{"formula": "Zn₂SeTe", "sg": "No. 156", "case": "(11-20)-oriented surface, 4.1 Å slab", "xc": "DFT (PBEsol)", "avg. NN distance r_NN [angstrom]": 2.419, "film thickness measured between the outermost atomic centers [angstrom]": 2.756, "min. internuclear distance [angstrom]": 2.369}
{"formula": "ZrMoSe₂Te₂", "sg": "No. 6", "xc": "r2SCAN+rVV10", "mean interlayer distance [angstrom]": 7.148}
{"formula": "FeCo2Pd", "sg": "P4mm", "case": "(110) surface, 7.5 Å film", "xc": "PET-OMat-S (machine-learned potential)", "specific surface energy [J/m²]": 2.0}
{"formula": "tetragonal ZrO₂", "xc": "HSEsol", "theoretical largest energy gap near the Fermi level [eV]": 5.619, "theoretical E_LUMO − E_HOMO [eV]": 5.619, "lab value": "band gap 5.8 eV (tetragonal)"}
{"formula": "Ti₂SiGe", "sg": "No. 187", "case": "(0 1 0)-oriented surface, 5.2 Å slab", "xc": "DFT (r2SCAN)", "electron work function [eV]": 3.9}
{"formula": "GaAlO₃", "sg": "No. 155", "case": "neutral gallium vacancy (V(Ga)), pure-element reservoirs, 40-atom supercell", "xc": "DFT (r2SCAN)", "E_f [eV]": 9.3}
{"formula": "wurtzite GaP", "case": "(10-10)-oriented surface, 10.0 Å slab", "xc": "HSE06@PBE", "theoretical E_g^dir [eV]": 2.251, "lab value": "GaP (P63mc): band gap 2.19 eV (nanostructure, film, 10 K, photoluminescence excitation)"}
{"formula": "theta-Al2O3", "sg": "C2/m", "case": "(110) surface, 11.4 Å film", "xc": "DFT (PBE)", "ionization energy [eV]": 6.4}